DFT results

crystal, symmetry, system, functional, remark, result, experiment
CsLaTl2I6, R3, -, PBEsol, -, elastic-constant Debye temperature T_D 59.09 K, -
HfPt2Ni, I4/mmm, -, HSE06, doubtful: it includes the strain energy of another functional's geometry, E_form -0.98 eV/atom, -
Sr2MgAl2In, Cm, -, r²SCAN, -, E_form -0.32 eV/atom, -
HfW2MoSi4, Pm, -, PBEsol, without LO-TO splitting, highest Γ-point phonon frequency 464 1/cm, -
Sc3PdGa5, P-62m, -, MS-B86bl, -, calculated band gap E_g 0.00 eV, -
Cs2KRbTe2, P-4m2, -, r²SCAN, -, mean electronic dielectric constant ε_∞ 3.263; polarization-averaged long-wavelength refractive index 1.806; linear birefringence (e-ray index minus o-ray index) 0.000, -
Zn4SSeTe2, I-42m, -, MACE-MPA-0 (machine-learned potential), -, incompressibility 51 GPa, -
SrMg2H6, P4/mmm, -, PET-OMAD-S (machine-learned potential), -, E_form -0.36 eV/atom, -
HfSn2S6, R-3, -, rVV10, without LO-TO splitting, highest Γ-point phonon frequency 311 1/cm, -
Cs2InScS4, P-3m1, in the unit cell of Rb2InScS4, HSE06, -, calculated band gap E_g 2.83 eV, -
Ca4GeTe5, I4, -, PBEsol, -, E_form -1.32 eV/atom, -
Mg2ZrS3O, Cm, -, MACE-MPA-0 (machine-learned potential), -, elastic-constant Debye temperature T_D 316.3 K, -
Ce3Ni2O6, I4/mmm, -, TM, doubtful: it includes the strain energy of another functional's geometry, E_form -2.64 eV/atom, -
Rb2ZrCl6, R-3, "+3.6% biaxial strain in the (11-20) plane, other dimensions held", HSEsol, "doubtful: a control may not isolate what it is meant to, or may not be quite as described", calculated band gap E_g 4.82 eV, -
ScCo2ZnGe2, P-3m1, -, LDA, -, E_form -0.52 eV/atom, -
ZnMg3SeTe3, Pmm2, -, HSE06, -, calculated band gap E_g 2.49 eV, -
magnesium indium telluride (MgIn2Te4), P-42m, -, BLYP, -, incompressibility 20 GPa, -
NiGe, P4/nmm, -4.5% biaxial strain in the (110) plane, HSE06, -, calculated band gap E_g 0.00 eV, -
NaCl-type magnesium selenide, -, -, PBE0, -, "calculated direct gap E_g,dir 4.187 eV", "MgSe (zinc blende, F-43m): band gap 4.05 eV (300 K)"
Mg2Cd4S3Se3, P2/m, -, SevenNet-0 (machine-learned potential), without LO-TO splitting, highest Γ-point phonon frequency 264 1/cm, -
α-platinum dioxide, P63mc, -, r²SCAN+D3(BJ), without LO-TO splitting, highest Γ-point phonon frequency 600 1/cm, "PtO2 (α, P-3m1): highest zone-centre phonon 560 cm⁻¹ (Eg, highest of Raman-active modes only, Raman scattering)"
YSc2InN4, Cmmm, +1% biaxial strain in the (001) plane, WC, -, atomic volume 12.5 Å3/atom, -
BaCu2O2, I41/amd, shear strain of +4.5% between the [100] and [001] directions, HSE06, without LO-TO splitting, highest Γ-point phonon frequency 609 1/cm, -
LaRu2GeP, I4mm, in the unit cell of SrRu2GeP, r²SCAN, -, "basal-plane resistivity due to electron-phonon scattering at 300 K 49.73 μΩ·cm; ρ_c (phonon-limited, 300 K) 17.96 μΩ·cm; total EPC strength λ 0.358; electron mean free path λ (300 K) 6.222 nm", -
PtNi, R-3m, +0.5% isotropic strain within the (11-20) plane, r²SCAN, -, atomic volume 13.5 Å3/atom, -
La6Cu2SiGeSe14, P3, -3.6% [1-100] uniaxial strain, PBEsol, -, minimum optical phonon frequency ω_min at the Γ point (imaginary modes negative) 41.82 1/cm, -
SiGe, P63mc, "(10-10) in-plane biaxial strain of +1%, no out-of-plane cell relaxation", LDA, without LO-TO splitting, highest Γ-point phonon frequency 408 1/cm, "Si0.5Ge0.5 (diamond-type random alloy, Fd-3m): highest zone-centre phonon 490 cm⁻¹ (film, 300 K, Raman scattering)"
Zr3Ti6CN2, C2/m, +2.4% isotropic strain within the (001) plane, HSE06, -, minimum optical phonon frequency ω_min at the Γ point (imaginary modes negative) 116.3 1/cm, -
SnF2Cl2, P2/c, external pressure of 4.5 GPa, HSE06+D3(BJ), -, "calculated direct gap E_g,dir 3.965 eV", -
In2NAs, P3m1, -, PBEsol, -, resistivity ρ at 300 K 59.5 μΩ·cm, -
AlB2P2As, I-4m2, +1% isotropic strain within the (001) plane, HSE06, -, "calculated direct gap E_g,dir 1.460 eV", -
Zn4InGaO7, P63/mmc, -3.6% isotropic strain within the (11-20) plane, r²SCAN, -, elastic strain energy 20.86 meV/atom; average in-plane stress (tensile positive) -7.566 GPa, -